[r²SCAN+rVV10] La₂TiAu₄O₂ in Pnma: V/N = 19 Å3/atom
[PBEsol] Ti₄Cr₂AlSn in P4̄m2: V/N = 16 Å3/atom
[r²SCAN+rVV10] SrLuCuTe₃ in Cmcm: V/N = 29 Å3/atom
[r2SCAN] SrCaAgF₅ in P4/mmm: V/N = 19 Å3/atom
[r²SCAN+rVV10] HfTaMoSe6 in P3: V/N = 24 Å3/atom
[r2SCAN] AuSbO₄ in P2₁/c: V/N = 12 Å3/atom
[r2SCAN] Ga2Si in P-1: V/N = 20 Å3/atom
[r2SCAN] AlSi₃ in P1̄: V/N = 20 Å3/atom
[r²SCAN+rVV10] PtIn2Te5 in P-3m1: V/N = 28 Å3/atom
[r²SCAN+U+rVV10] CrC₃O₆ in P1̄: V/N = 10 Å3/atom
[r2SCAN] Y2PaC2 in P-3m1: V/N = 20 Å3/atom
[r2SCAN] Fe₄Ni₃PtSi₁₆ in I4/mmm: V/N = 13 Å3/atom
[r²SCAN+rVV10] Nd2Pd3Sb4 in P-4m2: V/N = 24 Å3/atom
[HSE06] BeInAl₂SiN₅ in Cc: V/N = 10 Å3/atom
[HSE06] Na₅ScHf₂S₈ in C2/m: V/N = 20 Å3/atom
[r²SCAN+rVV10] NiHfTe₄ in P3̄m1: V/N = 26 Å3/atom
[r²SCAN+U] CoMnF₆ in P2/c: V/N = 12 Å3/atom
[r2SCAN] GaGe₂Bi in R3m: V/N = 27 Å3/atom
[r2SCAN] MgMnNi₄Al₂ in I4/mmm: V/N = 12 Å3/atom
[r2SCAN] BaMoS3 in Pnma: V/N = 23 Å3/atom
[r²SCAN+D4] scandium oxybromide (ScOBr) in Pmmn: V/N = 20 Å3/atom [experiment: volume = 20.36 Å³/atom (293 K, diffraction)]
[r²SCAN+rVV10] diindium triselenide (In₂Se₃) in P2₁/m, spin polarization neglected: V/N = 28 Å3/atom [experiment: In2Se3 (R-3m): volume = 27.85 Å³/atom (diffraction)]
[r²SCAN+rVV10] WTe in P63/m, no spin: V/N = 27 Å3/atom
[r2SCAN] Li₃RuO₄ in P2/c: V/N = 9 Å3/atom [experiment: volume = 8.96 Å³/atom (293 K, diffraction)]